DFT results

Crystal & Space group & Case & Theory & V/N [Å3/atom] & expt. \\
\hline
Pd4Zn & R-3m & - & r2SCAN & 14.6 & - \\
DyPt4As3 & P4/mmm & - & r2SCAN & 18.6 & - \\
PbCu₂Te₃ & Imm2 & - & r2SCANh & 29.6 & - \\
Sr₂Bi₂Se₅ & P3̄m1 & - & HSE06+D3 & 28.2 & - \\
NaMn(SeO₄)₂ & C2/m & - & r2SCAN & 13.1 & - \\
CdZn3Se4 & P-43m & - & r2SCAN & 24.1 & - \\
Sc2S & P4/nmm & - & PBEsol & 20.0 & - \\
Bi₁₅GaZr₁₆O₅₆ & R3̄m & - & r2SCAN & 14.3 & - \\
Sn₄SbTe₇ & P3̄m1 & - & vdW-DF3-opt2 & 32.0 & - \\
Cr3Ir7 & C2/m & no spin & r2SCAN & 13.4 & - \\
CaSb₄Te₇ & P3̄m1 & - & HSE06+D3 & 30.6 & - \\
SrSiO₃ & P2₁2₁2₁ & - & r2SCAN & 14.2 & SrSiO3 (C2/c): volume 14.92 Å³/atom (293 K, diffraction) \\
Sc₄Pd₂In₅ & P2/m & - & r2SCAN & 21.3 & - \\
Cd₈Zn₃ReTe₁₂ & P1 & - & r2SCAN+rVV10 & 32.2 & - \\
K₁₆Si₈PoSe₇S₁₆ & Cm & - & r2SCAN+rVV10 & 28.4 & - \\
Cd₃BeTe₄ & I4̄2m & - & HSE06+D3 & 29.9 & - \\
Sc₃MgIn₄ & P4/mmm & - & r2SCAN & 22.1 & - \\
Sc₄Sb₃ & I4̄3d & - & r2SCAN & 23.6 & - \\
LuTa₄₄B₉₀ & C2/m & NM calculation & r2SCAN & 9.1 & - \\
scheelite-type CaZnF₄ & - & - & r2SCAN+rVV10 & 12.4 & volume 13.00 Å³/atom (diffraction) \\
CaPdF₆ & R3̄ & - & PBE0 & 15.7 & volume 14.18 Å³/atom (diffraction) \\
PbSnTeSe & R3m & - & r2SCAN+rVV10 & 30.4 & - \\
AgMgF₃ & R3̄c & - & r2SCAN & 11.9 & - \\
Cu₂MgGeTe₄ & I4̄2m & - & HSE06+D3 & 27.1 & - \\